Crystal & Symmetry & System & Theory & Remark & Result & experiment \\
\hline
Ta2Co7 & No. 12 & lattice fixed to that of Hf2Co7 & r2SCAN meta-GGA & - & calculated energy band gap 0.00 eV & - \\
manganese aluminum boride MAB phase & No. 65 & biaxial ε∥ = +2.4%, (100) plane & SevenNet-0 (machine-learned potential) & - & volume per atom 9.3 Å^3/atom & unstrained Mn2AlB2 (Cmmm): volume 9.35 Å³/atom (diffraction) \\
MgZrSi2O7 & No. 5 & - & MS2 & doubtful: it includes the strain energy of another functional's geometry & enthalpy of formation -3.13 eV per atom & - \\
C8H6Te2 & No. 14 & - & r2SCAN meta-GGA & doubtful & hole eff. mass (directional harmonic avg.) 2.305 m_e & - \\
WTi3Se8 & P-6m2 & - & r2SCAN+D3(BJ) & - & electronic density of states near the Fermi level (within about 0.4 eV) 0.334 states/eV per atom & - \\
Li2AgF3 & P-3m1 & - & DFT (PBEsol) & doubtful & hole eff. mass (directional harmonic avg.) 2.880 m_e & - \\
HfSiC2 & No. 160 & +1.5% uniaxial deformation along [0001] & HSE06 hybrid DFT & - & calculated minimum direct band gap 1.645 eV; median optical transition energy E_med 5.441 eV & - \\
Cu2CdGeS2Se2 & C2 & - & r2SCAN meta-GGA & - & hole eff. mass (directional harmonic avg.) 0.274 m_e & - \\
CdAl4Sb4Te & No. 160 & - & r2SCANh & - & calculated energy band gap 1.97 eV & - \\
Mg5Zn & No. 38 & biaxial ε∥ = +3%, (100) plane & DFT (PBEsol) & - & electronic density of states near the Fermi level (within about 0.2 eV) 0.351 states/eV per atom; energy relative to the unstrained structure 9.947 meV per atom; mean in-plane stress σ∥ (positive = tensile) 2.339 GPa & - \\
perovskite potassium zinc fluoride & No. 221 & - & WC & - & volume per atom 13.3 Å^3/atom & volume 13.29 Å³/atom (diffraction) \\
URh2Si2 & I4/mmm & +3.6% biaxial strain in the (110) plane & HSE06 hybrid DFT & - & calculated energy band gap 0.00 eV & - \\
Mg5BeNiO8 & No. 71 & - & optB86b-vdW & - & calculated energy band gap 1.51 eV & - \\
Zr2PtS6 & P-31m & +1% biaxial strain in the (0001) plane & rev-vdW-DF2 & - & volume per atom 21.9 Å^3/atom & - \\
Ti3Ni4 & No. 139 & - & rMS-RPBEl & - & electronic density of states near the Fermi level (within about 0.2 eV) 1.028 states/eV per atom & - \\
Co6HfTaTiSi6 & No. 42 & 5 GPa & r2SCAN meta-GGA & - & distance from cobalt to the furthest atom in its first coordination sphere 2.199 Å; volume change -2.228 % & - \\
CdGa4As4Se & No. 160 & +1% uniaxial deformation along [11-20] & DFT (PBEsol) & - & volume per atom 23.8 Å^3/atom & - \\
Tl4O5Te & No. 87 & - & revTPSS & doubtful: it includes the strain energy of another functional's geometry & enthalpy of formation -0.84 eV per atom & - \\
chalcopyrite copper gallium sulfide & - & +1.5% uniaxial deformation along [100] & GW (G0W0@r2SCAN) & - & calculated minimum direct band gap 1.638 eV & unstrained CuGaS2 (chalcopyrite, I-42d): band gap 2.5 eV (298 K) \\
Be4FePb & No. 216 & - & DFT (PBEsol) & - & electronic density of states near the Fermi level (within about 0.2 eV) 0.189 states/eV per atom & - \\
Mg2ZnAl & No. 38 & - & HSE06 hybrid DFT & doubtful: it includes the strain energy of another functional's geometry & total-energy difference E − E_P63/mmc -72.73 meV per atom & - \\
Ge3TeSSe4 & P3m1 & on the lattice of Pt3TeSSe4 & DFT-LDA & doubtful: it relaxed to a cell whose proportions differ from the given one's by over 8% & calculated energy band gap 0.00 eV & - \\
Ga5Al3AsSb7 & No. 25 & - & DFT (PBEsol) & doubtful: the gap is so narrow that the bands may be inverted & effective mass of electrons 0.12 m_e & - \\
Y2TaCo2 & No. 71 & - & vdW-DF-cx & - & electronic density of states near the Fermi level (within about 0.2 eV) 0.950 states/eV per atom & - \\